DFT results

DFT-PBEsol predicts that LaOs2Al2B (P4/mmm) (remark: without LO-TO splitting) has a highest phonon wavenumber at q = 0 (without LO–TO splitting) of 626 cm^-1. PET-OMAD-S (machine-learned potential) predicts that CsTiO6Cl (P312) (-1.2% equibiaxial strain in (0001)) has a mean atomic volume of 14.9 A^3/atom. r²SCAN+D3(BJ)-ATM predicts that Mg4ZnHgO6 (C2/m) has a ΔE_f of -2.24 eV atom⁻¹. r²SCAN+D3(BJ)-ATM gives Mg2Hf3ZrIn6 (I4mm) a density of states N(E) averaged over approximately E_F ± 0.4 eV of 0.464 states/eV per atom and an energy of mixing ΔE_mix (reference states: MgHf2In3 and MgZr2In3, both in space group P4/mmm) of 0.208 meV atom⁻¹. DFT-PBEsol gives MgTiO3 (C2/m) a v_t (polycrystal) of 4.028 km s⁻¹ and a Debye temperature from elastic constants of 593.6 K. As measured, MgTiO3 (R-3) has a Debye temperature of 687 K (from elastic constants, from the density and sound velocities measured by Liebermann). As measured, MgTiO3 (ilmenite structure, R-3) has a transverse speed of sound of 4.49 km/s (polycrystal). WC predicts that ScGaAlN3 (Imm2) (+1.5% strain along [010], no Poisson relaxation) has a calculated electronic band gap of 1.59 eV. HSEsol predicts that AgAu (Pmma) has a calculated electronic band gap of 0.00 eV. DFT-PBEsol predicts that Zr2NiSi (P21/m) (remark: without LO-TO splitting) has a highest phonon wavenumber at q = 0 (without LO–TO splitting) of 358 cm^-1. HSE12s gives Zr2Ti3VO2 (Imm2) (-3.6% strain along [010], no Poisson relaxation) a calculated electronic band gap of 0.00 eV. DFT-HSE06 gives Ge2HfN4 (R3m) a calculated minimum direct band gap of 2.262 eV. DFT (LDA) gives Zn4P2IBr (I-4) a ΔE_f of -0.47 eV atom⁻¹. DFT-PBEsol gives Ru2PtAl3 (Cmmm) (at 3 GPa) (remark: without LO-TO splitting) a highest phonon wavenumber at q = 0 (without LO–TO splitting) of 360 cm^-1. DFT-r2SCAN gives Mn2Ge2STe3 (R3m) (remark: not the ground state) a ΔE_f of -0.31 eV atom⁻¹. MACE-MPA-0 (machine-learned potential) gives W3NbSi2C6 (P3m1) a lowest zone-centre optic mode frequency (negative when imaginary) of -37.32 cm^-1. AM05 predicts that HfWTi2C4 (R3m) (cell parameters taken from TaWTi2C4) has a density of states N(E) averaged over approximately E_F ± 0.2 eV of 0.258 states/eV per atom. DFT-r2SCAN predicts that Cd3Zn2Se4Te (Cm) has a lowest zone-centre optic mode frequency (negative when imaginary) of 36.89 cm^-1.